Calculated properties

Task: estimate the DFT (PBEsol) result for θ-TaN (+1.5% [1-100] uniaxial strain) (remark: without LO-TO splitting).
Answer: top zone-centre optical mode 548 cm^-1

Q: What does DFT (PBEsol) give for Pb2SSe (P3m1) (remark: without LO-TO splitting)?
A: The top zone-centre optical mode is 193 cm^-1.

Q: What does DFT (PBEsol) give for the hafnium zirconium nitride HfZr3N4 (P-6m2) (remark: without LO-TO splitting)?
A: The top zone-centre optical mode is 650 cm^-1.

Q: What does DFT (PBEsol) give for dolomite CaMgC2O6 (R-3) (remark: without LO-TO splitting)?
A: The top zone-centre optical mode is 1442 cm^-1.
Experiment gives it a highest zone-centre phonon of 1441 cm⁻¹ (295 K, Raman).